Crystal & Symmetry & Case & experiment & Method & Remark & Result \\
\hline
HfZrTi2O8 & Pm & +3% [010] uniaxial strain, lateral dimensions fixed & - & GGA-PBEsol & - & electron effective mass 1.39 m_e \\
GdTeF & Pnma & - & - & PBE+U & - & lattice constant a 10.89 Å; lattice constant b 4.293 Å; lattice constant c 6.777 Å \\
Na3LiV4O12 & C2 & - & - & r²SCAN & - & largest spin moment on one atom 0.000 μB \\
ZnCl2 & C2/m & - & - & optB88-vdW & - & calculated band gap 4.19 eV \\
RuOS & Cmmm & - & - & MACE-MPA-0 (machine-learned potential) & doubtful: it relaxed to a cell whose proportions differ from the given one's by over 8% & lowest optical phonon at the zone centre (negative if imaginary) -106.4 cm⁻¹ \\
In2S3 & R-3m & biaxially strained by -1.5% in the (0001) plane & - & r2SCAN+rVV10 & - & lowest optical phonon at the zone centre (negative if imaginary) -68.60 cm⁻¹ \\
PtTe2 & P-3m1 & biaxially strained by -1% in the (10-10) plane & unstrained PtTe2 (P-3m1): volume = 24.43 Å³/atom (diffraction) & GGA-PBEsol & - & volume 24.8 Å³/atom \\
Co2GeSi & P21 & +3% shear strain between [001] and [010] & - & LDA & - & energy relative to the unstrained cell 3.555 meV/atom; shear stress 3.439 GPa \\
SnTeO4 & Cmmm & - & - & GW (G₀W₀@PBE) & - & calculated band gap 1.09 eV \\
hcp Cu & - & - & Cu (Fm-3m): volume = 11.81 Å³/atom (diffraction) & r2SCAN+rVV10 & - & volume 11.4 Å³/atom \\
SrGeS3 & R32 & - & - & GGA-PBEsol & doubtful: it includes the strain energy of another functional's geometry & formation energy -0.79 eV/atom \\
wurtzite AlN & - & ε_[11-20] = +1.5%, uniaxial & unstrained AlN (hexagonal, P63mc): band gap = 6.28 eV (0 K) & GGA-PBE & - & calculated smallest direct gap 3.885 eV \\